At the MACE-MPA-0 (machine-learned potential) level, Co$_3$Ge$_2$SiTa$_3$ (space group P-6) (remark: without LO-TO splitting) shows a maximum zone-center phonon frequency (no LO-TO splitting) of 386 1/cm.
At the CHGNet 0.3.0 (machine-learned potential) level, FPSnZn (space group P4/mmm) (remark: without LO-TO splitting) shows a maximum zone-center phonon frequency (no LO-TO splitting) of 303 1/cm.
At the DFT-PBE level, zinc-blende ZnSe (space group F-43m) (+3% biaxial strain in the (111) plane) (remark: without LO-TO splitting) shows a maximum zone-center phonon frequency (no LO-TO splitting) of 191 1/cm. Experimentally, unstrained ZnSe (zincblende, F-43m) has a highest zone-centre phonon of 207 cm⁻¹ (Raman scattering).
According to rev-vdW-DF2, AlW (space group Cmmm) (remark: without LO-TO splitting) has a maximum zone-center phonon frequency (no LO-TO splitting) of 353 1/cm.